Simulation summary

ZrNi2Ge2 in P4/nmm, no. 129 by TM (remark: doubtful: it includes the strain energy of another functional's geometry) -> energy of formation -0.66 eV per atom
SnVO4 in I4_1md, no. 109 by r2SCAN -> energy of formation -2.20 eV per atom
SrPdAl3 in I4mm by optB88-vdW (remark: doubtful: it includes the strain energy of another functional's geometry) -> energy of formation -0.61 eV per atom
SrAuAg in Pnma by SG4 (remark: doubtful: it includes the strain energy of another functional's geometry) -> energy of formation -0.44 eV per atom
Ru2V5 in C2/m, no. 12 by BEEF-vdW (remark: doubtful: it includes the strain energy of another functional's geometry) -> energy of formation -0.30 eV per atom
CuAgSb in I4/mmm, no. 139 by LDA (remark: doubtful: it includes the strain energy of another functional's geometry) -> energy of formation 0.12 eV per atom
MnWB4 in P21/m by PBEsol -> energy of formation -0.33 eV per atom
Zn4As7P in P1, no. 1 by PBEsol -> energy of formation -0.11 eV per atom
RhPS in P2_13, no. 198 by r2SCAN -> energy of formation -0.86 eV per atom
Ag2CuPd6V3 in Cmmm, no. 65 by LDA (remark: doubtful: it includes the strain energy of another functional's geometry) -> energy of formation -0.16 eV per atom
YLaO2Te in I4mm, no. 107 by rVV10 (remark: doubtful: it includes the strain energy of another functional's geometry) -> energy of formation -3.12 eV per atom
Ga2ZnCuLa in I-4m2, no. 119 by r2SCAN -> energy of formation -0.54 eV per atom
InNbHfC in P-3m1, no. 164 by r2SCAN -> energy of formation -0.70 eV per atom
SnTiSSe3 in Cm, no. 8 by r²SCAN+D3(BJ) -> energy of formation -0.86 eV per atom
SnAs in R3m, no. 160, 2D sheet, 1 ML by LDA -> energy of formation 0.06 eV per atom
Ti4N3 in I4/mmm by r²SCAN+D3(BJ) -> energy of formation -1.80 eV per atom
Sn4Co2Rh2SrBa in Imma, no. 74 by BEEF-vdW (remark: doubtful: it includes the strain energy of another functional's geometry) -> energy of formation -0.36 eV per atom
Al3Ga2P3Sb2 in Imm2, no. 44 by r2SCAN -> energy of formation -0.43 eV per atom
Ag3CdHg2P3S12 in C2 by HSE06 -> energy of formation -0.32 eV per atom
RhLaBN in P4/nmm, no. 129 by r²SCAN+SOC (remark: doubtful: it includes the strain energy of another functional's geometry) -> energy of formation -1.25 eV per atom
Zr5Sc3Si in Fmm2 by optB88-vdW (remark: doubtful: it includes the strain energy of another functional's geometry) -> energy of formation -0.14 eV per atom
K2Pd3Te4 in Fmmm by r²SCAN+SOC (remark: doubtful: it includes the strain energy of another functional's geometry) -> energy of formation -0.70 eV per atom
Bi3RuMnP in Pm, no. 6 by MACE-MPA-0 (machine-learned potential) (remark: not the ground state) -> energy of formation 0.02 eV per atom
Al2Ga2PSb3 in Cm, no. 8 by PET-MAD-S 1.6 (machine-learned potential) -> energy of formation -0.29 eV per atom
HfPdCo5Ge4 in Amm2, no. 38 by PET-OMat-S (machine-learned potential) -> energy of formation -0.33 eV per atom
Sn2Ir2ZrHf in Pmn2_1, no. 31 by MS-PBEl (remark: doubtful: it includes the strain energy of another functional's geometry) -> energy of formation -0.61 eV per atom
Fe2Sn13 in P-1 by HSE06 (remark: doubtful: it includes the strain energy of another functional's geometry) -> energy of formation 0.32 eV per atom
CaLaSi2 in Cmcm by PBEsol -> energy of formation -0.68 eV per atom
auricupride (Cu3Au) by PET-OMAD-S (machine-learned potential) -> energy of formation -0.05 eV per atom [observed: formation enthalpy -29 kJ/mol (320 K)]
AlTi4Sb in C2/m, no. 12 by vdW-DF2 (remark: doubtful: it includes the strain energy of another functional's geometry) -> energy of formation -0.20 eV per atom
Hf5ZrRuS in P1 by PBEsol -> energy of formation -0.44 eV per atom
Ga6Te4SeS in Cm, no. 8 by r²SCAN+D3(BJ) -> energy of formation -0.50 eV per atom